With GGA-PBEsol, we obtain for LaYAl2O6 (Pmma) (Pmma order with 33% unlike pairs) an E − E(Imm2 ordering) of 1.413 meV per atom.
With GGA-PBEsol, we obtain for HfFe2B2 (I4/mmm) (-0.75% biaxial strain in the (001) plane) an ε⊥ (normal to the (001) plane) of 0.568 %.
Calculations on Li4CdN2 (C2/m) with MN15-L yield an optical absorption threshold at 10 per micron of 2.171 eV, a power reflection coefficient at 589 nm of 29.35 %, a real part of the complex refractive index at 589 nm of 3.313, an absorption index k at 589 nm of 0.395, a real part of the complex refractive index at 193 nm of 1.369 and an absorption index k at 193 nm of 1.136.
With mBEEF, we obtain for MgSc2O4 (Cmce) a conduction-band effective mass of 1.26 m0.
Calculations on TiInBr6 (R-3) with HSE yield a ΔEf of -1.10 eV per atom.
Calculations on HfPd7 (Fm-3m) (at p = 3 GPa) with optB86b-vdW yield a DOS near EF (about ±0.2 eV) of 0.883 states/eV per atom.
With r²SCAN, we obtain for Y2Ru3RhB4C2 (C222) a calculated density of 7.296 g/cm³, a nearest-neighbor distance averaged over all atoms of 1.920 Å, a lattice parameter a of 5.204 Å, a lattice parameter b of 10.93 Å, a c of 5.212 Å and a mean Ru-site bond distance (CN = 4) of 2.223 Å.
Calculations on BaSrSc4O8 (P1) with r²SCAN yield a conduction-band effective mass of 0.55 m0.
With r²SCAN, we obtain for Ag2Cu4Pt (Imm2) (+1.2% axial strain in the [100] direction) a longest Ag bond length in the first coordination shell of 2.957 Å and an average Poisson strain of -0.480 %.
Calculations on Sn3HfSSe7 (Cm) with r2SCAN+rVV10 yield a cell volume per atom of 25.9 A^3/atom.
Calculations on Ti2WAl2 (C2/m) with HSE yield a ΔEf of -0.26 eV per atom.
Calculations on Ag2CuAl2 (I4/mmm) with SevenNet-0 (machine-learned potential) yield a cell volume per atom of 15.8 A^3/atom.
Calculations on AuIn2 (Fm-3m) (+0.75% axial strain in the [111] direction) with GGA-PBEsol yield a theoretical VBM–CBM gap of 0.00 eV. Experiment gives unstrained AuIn2 (Fm-3m) a band gap of 0 eV (a metal, no gap).
With HSE, we obtain for YAlSi2 (P-3m1) a DOS near EF (about ±0.2 eV) of 0.258 states/eV per atom.
With HSE06+D3(BJ), we obtain for ZrSnSSe3 (Cm) (+1.6% biaxial strain parallel to (100)) (remark: doubtful) a theoretical VBM–CBM gap of 0.22 eV.
Calculations on chalcopyrite CdGeAs2 (I-42d) with GGA-PBEsol yield a compression modulus of 62 GPa. Experiment gives CdGeAs2 (I-42d) a bulk modulus of 69.9 GPa (from the measured elastic constants of Hailing et al. 1982).
Calculations on Fe10AlGa5 (Immm) with WC (remark: doubtful: it includes the strain energy of another functional's geometry) yield a ΔEf of -0.13 eV per atom.
With DD-PBE0, we obtain for Mg2ZnHgSe4 (Cm) a theoretical VBM–CBM gap of 1.94 eV.
Calculations on LaMn2Si2N (Cmmm) (+1% uniaxial strain along [100], other dimensions held) with TM yield a net magnetic moment μ of 0.00 μB per atom.
Calculations on TiNbN2 (R-3m) with GGA-PBEsol yield a cell volume per atom of 9.9 A^3/atom.
Calculations on VW4Ge3 (I4/mcm) (under biaxial strain of +1.5% in the (001) plane, other dimensions fixed) with SevenNet-0 (machine-learned potential) yield an energy difference ΔE with respect to the unstrained lattice of 9.595 meV per atom and an average in-plane normal stress (+ tensile, − compressive) of 6.451 GPa.
Calculations on Nb5Ag2 (I4/mmm) (+1.2% biaxial strain parallel to (110)) with r²SCAN yield an ε⊥ (normal to the (110) plane) of -1.277 %.
With r²SCAN, we obtain for AlMo3 (Immm) a DOS near EF (about ±0.2 eV) of 0.710 states/eV per atom and a Fermi velocity averaged over the Fermi surface of 3.966 10⁵ m/s.
With HISS, we obtain for FeSnPb (Ima2) (no spin) a theoretical VBM–CBM gap of 0.00 eV.
Calculations on Y2PdZnO6 (R-3) with r²SCAN yield an orientationally averaged effective hole mass (harmonic average) of 1.740 m0.
Calculations on CaB4O7 (Cmcm) with GGA-PBEsol yield a compression modulus of 192 GPa.
With LDA, we obtain for NbCu3 (Pm-3m) (lattice parameters set to NbRu3 values) a Fermi velocity averaged over the Fermi surface of 1.894 10⁵ m/s and a spin polarization ratio near the Fermi energy of -7.28 %.
With SCAN, we obtain for PtRh4 (I4/m) a theoretical VBM–CBM gap of 0.00 eV.
Calculations on Sr4AuCd3 (Pmm2) with GGA-PBEsol (remark: doubtful: it relaxed to a cell whose proportions differ from the given one's by over 8%) yield a compression modulus of 28 GPa.
With r²SCAN, we obtain for Ag2CdZn3Ga2S8 (P1) (+1.5% axial strain in the [010] direction) an orientationally averaged effective hole mass (harmonic average) of 0.533 m0, an energy difference ΔE with respect to the unstrained lattice of 0.958 meV per atom and a σ_uniaxial (tensile > 0) of 1.039 GPa.
Calculations on CrB-type MoB (+0.5% biaxial strain parallel to (100)) with HSE yield a cell volume per atom of 10.2 A^3/atom. Measurements on unstrained MoB (I41/amd) find a volume of 10.23 Å³/atom (diffraction).
With PBEsol+SOC, we obtain for KInO2 (R-3m) a theoretical smallest direct gap of 2.343 eV.